DFT (LDA) gives La3TiAl2O9 (P4/mmm) a calculated band gap of 0.00 eV. HSE06@PBE gives ordered Tl3Si0.5Ge0.5F7 (Cmmm) a calculated band gap of 4.66 eV. DFT (LDA) predicts that Pd3Al7 (Im-3m) has a volume of 16.2 Å³ per atom. rigid-ion Morse (force field) predicts that CaZnO2 (R3m) (remark: without LO-TO splitting) has a top optical phonon of 633 cm⁻¹. DFT-PBEsol gives η-Hf3N2 (R-3m) (-1% uniaxial strain parallel to [0001]) a density of states within about 0.2 eV of the Fermi level of 0.316 states/eV per atom. DFT-PBE predicts that a sheet of SnGeBi4Te8 (+1.5% uniaxial strain in its plane, at right angles to a shortest lattice vector) has an ionization potential of 5.03 eV. SevenNet-0 (machine-learned potential) predicts that Ru2Co3Ni3 (P4mm) has a bulk modulus of 227 GPa. DFT-PBEsol predicts that sodium bismuth disulfide (NaBiS2) (R-3m) (ε_biax = +0.8% in the (0001) plane) (remark: doubtful) has a hole mass (harmonic mean over directions) of 0.777 m_e. PET-OMAD-S (machine-learned potential) predicts that vacancy-ordered double perovskite cesium hexaiodohafnate has a volume of 42.2 Å³ per atom. Experimentally, Cs2HfI6 (Fm-3m) has a volume of 43.46 Å³/atom (diffraction). DFT-PBEsol predicts that ordered Sn0.0625Ge0.1875Si0.75 (Cm) has an energy of formation of 0.04 eV per atom. PBE+D3(BJ) gives ordered GaTe0.25Se0.75 (P3m1) (ε = +2.4% along [11-20], all other strain components zero) a lowest optical phonon at the zone centre (negative if imaginary) of 17.24 cm⁻¹. DFT-PBEsol gives RbSr2AsI2 (P-6m2) (remark: doubtful) a mean electronic relative permittivity of 5.319 and a long-wavelength refractive index (mean over directions) of 2.306. DFT-r2SCAN gives Zr2N (P42/mnm) (+3.6% uniaxial strain parallel to [001]) a mean transverse strain of -0.809 %. DFT-PBEsol gives Mg2AuAg (Fm-3m) a volume of 17.4 Å³ per atom. DFT-PBE gives VPtSSe3 (P3m1) (ε_biax = -4.5% in the (0001) plane) a calculated band gap of 0.00 eV. r²SCAN+D4 predicts that lithium metagallate (LiGaO2) (P4mm) has a calculated band gap of 0.38 eV. Measurements on LiGaO2 (Pna21) find a band gap of 5.6 eV (powder, optical band gap). SevenNet-0 (machine-learned potential) gives ordered Sr0.5Ca0.5RuO3 (I-42m) a lowest optical phonon at the zone centre (negative if imaginary) of -122.6 cm⁻¹. DFT-PBE gives SiS2 (P42/mnm) (remark: doubtful: it includes the strain energy of another functional's geometry) an energy of formation of -0.28 eV per atom. When SiS2 (Ibam) is measured, the formation enthalpy is -250.6 kJ/mol (298 K). DFT-PBE predicts that ordered Cd0.25Hg0.5Zn0.25Te (Pmm2) has a lowest optical phonon at the zone centre (negative if imaginary) of 22.91 cm⁻¹. DFT (LDA) gives Cu3Au-type Pt3In a density of states within about 0.2 eV of the Fermi level of 0.750 states/eV per atom and a mean Fermi velocity of 3.936 10⁵ m/s. DFT (LDA) predicts that Sn2GeSi (P3m1) (+3% uniaxial strain along [0001], other dimensions held) has a density of states within about 0.2 eV of the Fermi level of 0.235 states/eV per atom and a uniaxial stress, positive in tension of 3.294 GPa. r²SCAN+rVV10 predicts that tetragonal CuMnAs (P4/nmm) has a density of states within about 0.2 eV of the Fermi level of 0.203 states/eV per atom and a largest spin moment on one atom of 3.877 μB. In experiments on CuMnAs (tetragonal Cu2Sb type, P4/nmm), the ordered moment is 3.6 μB (film, for Mn, 300 K, neutron diffraction). B3LYP+D3(BJ) gives NaNbO2S (P4/mmm) (pressure: 5 GPa) a calculated smallest direct gap of 2.107 eV. DFT (LDA) predicts that MnFe2PdNi8 (Pmmm) (remark: doubtful) has a density of states within about 0.4 eV of the Fermi level of 0.985 states/eV per atom. DFT-PBE predicts that NiIr (P4/mmm) has a volume of 12.8 Å³ per atom. WC predicts that columbium (Nb) (Fm-3m) has a density of states within about 0.2 eV of the Fermi level of 1.477 states/eV per atom and a mean Fermi velocity of 5.207 10⁵ m/s. optB88-vdW predicts that elemental cadmium (Cd) (I4/mmm) has a bulk modulus of 40 GPa. In the lab, Cd (P63/mmc) shows a bulk modulus of 46.7 GPa (298 K, isothermal). DFT (LDA) predicts that W2MoReS8 (Pmm2) (lattice fixed to that of W2MoReSe8) has a density of states within about 0.4 eV of the Fermi level of 0.272 states/eV per atom. MACE-MPA-0 (machine-learned potential) gives Nb4Al3C6 (P63/mmc) an energy of formation of -0.37 eV per atom. SevenNet-l3i5 (machine-learned potential) gives ordered CaZr0.5Hf0.5O3 (P4/mmm) a lowest optical phonon at the zone centre (negative if imaginary) of -215.8 cm⁻¹. DFT-PBEsol predicts that NbPb2CGe2 (P3m1) has a density of states within about 0.2 eV of the Fermi level of 0.494 states/eV per atom. HSE06@PBE gives LiBeAs (P63/mmc) a calculated smallest direct gap of 2.501 eV.